First-principles data

| Crystal | Symmetry | System | measured | Theory | Remark | Result |
|---|---|---|---|---|---|---|
| YCd<sub>4</sub>SbO<sub>4</sub> | P4/mmm | - | - | PET-OMat-S (machine-learned potential) | - | second-order elastic constant C<sub>44</sub> 29.95 GPa |
| cubic perovskite SrZrO<sub>3</sub> | - | - | - | GW (G₀W₀@LDA) | - | calculated smallest valence-to-conduction band gap at the same k-point 5.472 eV |
| CsSrCl<sub>3</sub> | Cmcm | (100) in-plane biaxial strain of +1.5%, no out-of-plane cell relaxation | - | SevenNet-l3i5+D3(BJ) (machine-learned potential) | - | energy relative to the unstrained structure 2.259 meV/atom; mean in-plane stress σ<sub>∥</sub> (positive = tensile) 0.679 GPa |
| ordered Ba0.5Sr0.5HfO3 | Fm-3m | - | - | AM05 | - | calculated smallest valence-to-conduction band gap at the same k-point 3.698 eV |
| HfZr<sub>2</sub>MoF<sub>12</sub> | R-3m | - | - | GGA-PBEsol | - | formation enthalpy -3.04 eV per atom |
| YIn2N3 | P-3m1 | - | - | MACE-MPA-0 (machine-learned potential) | - | average volume per atom 13.7 A^3/atom |
| AuCuSn<sub>2</sub> | P-31m | uniaxially strained by +2.4% along [1-100] | - | r²SCAN+D3(BJ) | - | average volume per atom 20.6 A^3/atom |
| TlBr | F-43m | with the lattice vectors of TlCl | unstrained TlBr (cubic, Pm-3m): hole mass = 0.7 m_e (polaron) | r²SCAN | - | direction-averaged hole mass m<sub>h</sub> (harmonic mean) 1.182 m_e |
| LaGa<sub>2</sub> | P6/mmm | - | volume = 23.71 Å³/atom (diffraction) | DFT-LDA | - | average volume per atom 22.6 A^3/atom |
| Ti<sub>3</sub>Ag | Pm-3n | - | - | GGA-PBEsol | - | formation enthalpy -0.04 eV per atom |
| MgAgN | Pnma | - | - | GGA-PBEsol | - | average volume per atom 12.9 A^3/atom |
| InGa3Se3S | P3m1 | - | - | SevenNet-l3i5+D3(BJ) (machine-learned potential) | - | B<sub>0</sub> 31 GPa |
| In4TeSeS2 | - | 2D sheet, in-plane uniaxial ε = +1%, ⊥ shortest lattice translation | - | r²SCAN | - | direction-averaged hole mass m<sub>h</sub> (harmonic mean) 0.288 m_e; energy relative to the unstrained structure 0.553 meV/atom; σ<sub>2D</sub> (uniaxial, tensile positive) 0.526 N/m |
| MgNd<sub>2</sub>Cu<sub>2</sub> | P4/mbm | biaxially strained by -1.6% in the (001) plane | - | MACE-MPA-0 (machine-learned potential) | - | energy relative to the unstrained structure 1.933 meV/atom; mean in-plane stress σ<sub>∥</sub> (positive = tensile) -0.787 GPa |
| Ge<sub>7</sub>Si<sub>5</sub> | Cm | - | - | Tersoff (force field) | without LO-TO splitting | highest phonon wavenumber at q = 0 (without LO–TO splitting) 504 cm⁻¹ |
| Pb<sub>2</sub>SnTiO<sub>6</sub> | P4mm | P = 3 GPa | - | PET-OMat-S (machine-learned potential) | - | average volume per atom 13.3 A^3/atom |